First-principles data

| Formula | Symmetry | System | experiment | Method | Remark | net magnetic moment μ [Bohr magnetons per atom] |
|---|---|---|---|---|---|---|
| TaTiCo$_{4}$Al$_{2}$ | P4/mmm, #123 | - | - | WC | - | 0.3 |
| Au$_{3}$Ni$_{4}$ | C2/m, #12 | constrained to the Rh$_{3}$Ni$_{4}$ lattice | - | mBEEF | - | 0.4 |
| NbRuCoAl | Pmmm, #47 | - | - | LDA | - | 0.1 |
| Mn$_{3}$Fe$_{2}$Ni$_{2}$ | Imm2, #44 | P = 15 GPa | - | HSE06 | - | 2.5 |
| RuCo | Pmma | - | - | r2SCAN+SOC | - | 0.7 |
| Ag3RuF7 | Cm | - | - | LDA | - | 0.2 |
| Na2MnF6 | C2/m | on the lattice of Ag2MnF6 | - | HSE06 | - | 0.3 |
| MnGa$_{2}$ | I4/mmm, #139 | - | - | PBEsol | - | 0.3 |
| CoCuSn | I4mm, #107 | P = 8 GPa | - | N12 | - | 0.2 |
| D022 VPt$_{3}$ | I4/mmm, #139 | -1% strain applied along the [001] axis | unstrained VPt3 (I4/mmm): saturation moment per atom 0.025 μB (4.2 K, high-field magnetization to 150 kOe) | PBEsol | - | 0.1 |
| FePd$_{2}$PtNi$_{4}$ | Pmmm, #47 | - | - | r²SCAN | - | 0.9 |
| Fe$_{2}$CrCSn | P4/mmm, #123 | +2% biaxial (001) strain at constant perpendicular cell length | - | HSE06 | - | 1.4 |
| LaFe$_{2}$Ga | P6$_{3}$/mmc, #194 | - | - | MGGAC | - | 1.0 |
| UPtGa$_{5}$ | P4/mmm, #123 | - | - | PBEsol | not the ground state; doubtful | 0.1 |
| TiW$_{3}$C$_{2}$N$_{2}$ | P3m1, #156 | - | - | PBEsol | - | 0.1 |
| CsCl-type PuS | - | - | - | HSEsol | - | 3.0 |
| KPrS$_{2}$ | R$\bar{3}$m, #166 | - | - | PBEsol+SOC | - | 0.5 |
| MnPt$_{7}$ | Cmmm, #65 | - | - | r²SCAN | - | 0.6 |
| Co$_{7}$Sn | Fm$\bar{3}$m, #225 | - | - | r2SCAN+SOC | - | 1.5 |
| CoMn | P4/mmm | on the lattice of IrMn | - | r2SCAN+SOC | - | 0.7 |
| Ti$_{2}$Pt$_{6}$B | Fm$\bar{3}$m, #225 | - | - | r2SCAN+SOC | - | 0.3 |
| Mn$_{2}$Fe$_{5}$Pd$_{3}$ | P2/m, #10 | - | - | TM | doubtful | 0.9 |
| Co$_{4}$NiVS$_{8}$ | R3m, #160 | +3% (0001) biaxial strain | - | r²SCAN | - | 0.2 |
| MnPt$_{2}$Co$_{3}$ | C2/m, #12 | +1.5% strain applied along the [010] axis | - | HISS | - | 1.8 |
| CsVCl$_{3}$ | P6$_{3}$/mmc, #194 | +1.5% (0001) biaxial strain | - | r2SCAN+rVV10 | doubtful: the run may have ended in a false, metastable or unconverged electronic or spin state | 0.5 |
| MnCoPd$_{2}$Ni$_{8}$ | P$\bar{1}$, #2 | - | - | HSE12s | - | 1.2 |
| Ru$_{7}$Co | P$\bar{6}$m2, #187 | - | - | PBEsol | - | 0.1 |
| Nb$_{6}$Co$_{5}$Cu | Immm, #71 | - | - | r²SCAN | - | 0.8 |
| FeMg$_{6}$Ge$_{2}$ | P$\bar{6}$2m, #189 | -4.5% biaxial (11$\bar{2}$0) strain at constant perpendicular cell length | - | PBEsol | - | 0.2 |
| PdNi2Cd | P4/mmm | - | - | LDA (VWN) | - | 0.2 |
| Mg$_{5}$MnS$_{6}$ | C2/m, #12 | - | - | r²SCAN | - | 0.4 |
| RuAg$_{2}$Cu$_{3}$ | P3m1, #156 | -1.2% (0001) biaxial strain | - | r2SCAN-L | doubtful | 0.1 |